monoclinic SbAlTe3(010) in P2_1/m, no. 11, 8.1 Å thick layer | HSE12s | computed minimum direct band gap: 1.702 eV
hexagonal RbAmCO5 in P6_3/mmc, no. 194, point defect Hf_Am, 1-in-6 replacement | DFT (PBEsol) | lattice parameter a: 5.020 angstrom | unit cell dimension c: 11.23 angstrom | ⟨d⟩ from the doped site to its 2 NNs: 1.938 angstrom | ΔV/V (per-atom volumes): 1.808 %
B-tantalum pentoxide(001), 5.4 Å thick layer | r2SCAN meta-GGA | computed minimum direct band gap: 3.231 eV [observed: bulk Ta2O5 (Amm2): band gap 4.0 eV (powder, diffuse reflectance)]
orthorhombic ordered Cd0.25Zn0.75S0.5Se0.5 in Amm2, no. 38, point defect As_S (next to 2 Cd and 2 Zn), 12.5% As-doped | DD-r²SCANH | computed gap between the highest occupied and lowest unoccupied levels: 0.000 eV
tetragonal Ag2CdGeTe4 in I-4, no. 82 | PET-OMat-S (machine-learned potential) | volume: 33.3 Å^3/atom
cubic BaSrSi(110) in F-43m, no. 216, 13.6 Å thick layer | r2SCAN meta-GGA | surface energy per unit area: 0.55 J/m2
trigonal Hf3Se4Te2 in P3m1, no. 156, point defect V_Se^{0} (site 3 of 4), 36 atoms per supercell | r²SCAN+D3(BJ) | average outward displacement of the defect's nearest neighbors: 0.022 angstrom | maximum host-atom displacement: 0.027 angstrom
monoclinic Ba3Mg3CdAu4 in Cm, no. 8 | DFT (PBEsol) | D(E) averaged from about 0.4 eV below to about 0.4 eV above E_F: 0.542 states/eV per atom | mixing energy relative to Ba3Mg4Au4 and Ba3Cd4Au4 in the Immm structure: -5.856 meV atom⁻¹
tetragonal ordered Hf0.25Zr0.25Ti0.5N in P4/mmm, no. 123, point defect Mo_Ti, 1-in-8 replacement | HSE12s | D(E) averaged from about 0.4 eV below to about 0.4 eV above E_F: 0.348 states/eV per atom
tetragonal Ti3Fe2Cu in P4/mmm, no. 123 | r2SCAN meta-GGA | volume: 13.2 Å^3/atom
cubic Cs2UI6 in Fm-3m, no. 225 | DFT (PBEsol) | enthalpy of formation: -1.35 eV atom⁻¹
trigonal Na3Ba3SbBi2 in P31m, no. 157, point defect Lu_Ba, 1-in-9 replacement | r²SCAN+rVV10 (remark: doubtful: the moment doesn't fit the electron count, so bands are partly filled on this k-mesh) | total magnetic moment per cell: 0.852 μ_B | max. atomic spin moment m_s: 0.168 μ_B